We ran PBEsol on K2BaIrO5 (space group Immm) (at 8 GPa) and found that its volume per atom is 14 Å3/atom.
We ran SCAN on Pd₂AuAgSn₄ (space group P3̄m1) (ε_[0001] = +1.5%, uniaxial) and found that its volume per atom is 21 Å3/atom.
We ran r²SCAN on RuNiCu (space group Imm2) and found that its volume per atom is 12 Å3/atom.
We ran r²SCAN on magnesium metasilicate post-perovskite (4.5 GPa) and found that its volume per atom is 8 Å3/atom. In experiments on MgSiO3 (Pbca) at ambient pressure, the volume is 10.40 Å³/atom (diffraction).
We ran Stillinger-Weber (force field) on Zn2HgS2Te (space group I-4m2) (at 6 GPa) and found that its volume per atom is 23 Å3/atom.
We ran r²SCAN on HfZrGa₂ (space group I4̄m2) (remark: doubtful: the cell may not be fully relaxed) and found that its volume per atom is 19 Å3/atom.
We ran r²SCAN+rVV10 on Ru₂GeSi (space group P2₁) (under biaxial strain of -1.2% in the (010) plane) and found that its volume per atom is 14 Å3/atom.
When C4H10N4O2 (space group P-1) (at 1 GPa) is calculated with HSE06+D3, the volume per atom is 8 Å3/atom. As measured, C4H10N4O2 (P-1) at ambient pressure has a volume of 8.77 Å³/atom (295 K, diffraction).
When ScInAl₂N₄ (space group Cmmm) (1.5 GPa) is calculated with r²SCAN, the volume per atom is 10 Å3/atom.
We ran PBEsol on Na₅HCl₄ (space group I4/mmm) and found that its volume per atom is 21 Å3/atom.
We ran HSE06 on Al₂NbVO₈ (space group Pmma) (under biaxial strain of -1.2% in the (001) plane) and found that its volume per atom is 11 Å3/atom.
We ran MACE-MPA-0 (machine-learned potential) on MgZnHg₂Te₄ (space group I4̄2m) (under biaxial strain of +3% in the (001) plane) and found that its volume per atom is 35 Å3/atom.
When AgCo₄ (space group I4/m) (under biaxial strain of -1.5% in the (001) plane) is calculated with PET-OMat-S (machine-learned potential), the volume per atom is 12 Å3/atom.
When Ti₂Mo₂C₃ (space group R3̄m) is calculated with PET-OMat-S (machine-learned potential), the volume per atom is 12 Å3/atom.
When Mg₄CdS₄Te (space group I4/m) is calculated with SG4, the volume per atom is 19 Å3/atom.
We ran rVV10 on C₇H₅NS₅ (space group P1̄) (ε_[100] = -1%, uniaxial) and found that its volume per atom is 14 Å3/atom.
When In₇GaP₂As₆ (space group Pmm2) (under biaxial strain of -1% in the (001) plane) is calculated with PBEsol, the volume per atom is 27 Å3/atom.
We ran r²SCAN on Nb₃TaVN₅ (space group Cm) and found that its volume per atom is 10 Å3/atom.
When NaSn₂As₂ (space group R3̄m) (ε_[11̄00] = -0.75%, uniaxial) is calculated with r²SCAN, the volume per atom is 26 Å3/atom. In experiments on unstrained NaSn2As2 (R-3m), the volume is 25.55 Å³/atom (diffraction).
We ran SevenNet-l3i5 (machine-learned potential) on stannite copper cadmium tin selenide (space group I4̄2m) (ε_[100] = -1%, uniaxial) and found that its volume per atom is 25 Å3/atom. In the lab, unstrained Cu2CdSnSe4 (I-42m) shows a volume of 24.26 Å³/atom (diffraction).
We ran MACE-MPA-0 (machine-learned potential) on In3B2SbAs4 (space group Imm2) and found that its volume per atom is 24 Å3/atom.
When Sc₃BiN (space group Pm3̄m) is calculated with rev-vdW-DF2, the volume per atom is 18 Å3/atom.
When Au8Zn2Ga (space group C2/m) is calculated with HSE06, the volume per atom is 17 Å3/atom.
When ZnWO₄ (zinc tungsten oxide) (space group C2) is calculated with r²SCAN, the volume per atom is 12 Å3/atom. In the lab, ZnWO4 (P2/c) shows a volume of 11.03 Å³/atom (diffraction).